According to GAM, HgCd<sub>3</sub>S<sub>4</sub> in R3m has a calculated lowest direct bandgap of 0.930 eV. According to LDA, w-BN in P6<sub>3</sub>mc ((11-20)-plane biaxial strain: +1%) has a calculated lowest direct bandgap of 8.013 eV. In the lab, BN (hexagonal (layered), P63/mmc) shows a smallest direct gap of 6.42 eV (film, 300 K, photocurrent excitation spectroscopy). At the LDA level, CdSiP2 in I-42d shows a calculated lowest direct bandgap of 1.239 eV. In the lab, CdSiP2 (I-42d) shows a smallest direct gap of 2.75 eV (chalcopyrite, 300 K, A, B, C transitions unresolved, electroreflectance). At the r2SCAN+D3(BJ) level, GaAl4N5 in I-4 shows a calculated lowest direct bandgap of 4.347 eV. According to GGA-PBEsol, scheelite-type LuVO4 in I41/a (at 20 GPa) has a calculated lowest direct bandgap of 2.575 eV. In the lab, LuVO4 (I41/amd) at ambient pressure shows a band gap of 3.79 eV (normal-incidence reflectance maximum). According to rev-vdW-DF2, ScY<sub>5</sub>N<sub>6</sub> in C2/m (remark: doubtful: the gap is so narrow that the bands may be crossed or inverted) has a calculated lowest direct bandgap of 0.552 eV. At the r²SCAN level, Sc2GaN3 in P-3m1 (+1% biaxial strain in the (0001) plane, other dimensions held) shows a calculated lowest direct bandgap of 2.424 eV. According to SOGGA11-X, HgMgTe<sub>2</sub> in P-4m2 (in the CdHgTe<sub>2</sub> lattice) has a calculated lowest direct bandgap of 2.977 eV. At the DD-PBE0+SOC level, Ga<sub>2</sub>Te<sub>5</sub> in I4/m shows a calculated lowest direct bandgap of 1.386 eV. Experiment gives Ga2Te5 (I4/m) a smallest direct gap of 1.36 eV (film, optical absorption corrected for scattering). At the OFR2 level, Ba<sub>2</sub>GeSe<sub>4</sub> in Ama2 ((001)-plane biaxial strain: -1.6%) shows a calculated lowest direct bandgap of 2.042 eV. At the HSE03 level, Ga<sub>2</sub>CaSiN<sub>4</sub> in I-42m (12 GPa) shows a calculated lowest direct bandgap of 3.420 eV. At the LDA level, RhNaCs<sub>2</sub>F<sub>6</sub> in Fm-3m ((001)-plane biaxial strain: +1.5%) shows a calculated lowest direct bandgap of 1.858 eV. According to HSE06, ZnMg<sub>3</sub>O<sub>4</sub> in Cmmm (6 GPa) has a calculated lowest direct bandgap of 5.618 eV. According to LDA, CdAg<sub>2</sub>SiSeTe<sub>3</sub> in Cm (remark: doubtful: the gap is so narrow that the bands may be crossed or inverted) has a calculated lowest direct bandgap of 0.095 eV. According to HSE06, Mg<sub>5</sub>Se<sub>2</sub>Te<sub>3</sub> in I-4m2 (+1.6% [001] uniaxial strain, lateral dimensions fixed) has a calculated lowest direct bandgap of 2.949 eV. According to PBE0-1/3, ZrS2Br2 in C2/m has a calculated lowest direct bandgap of 3.721 eV.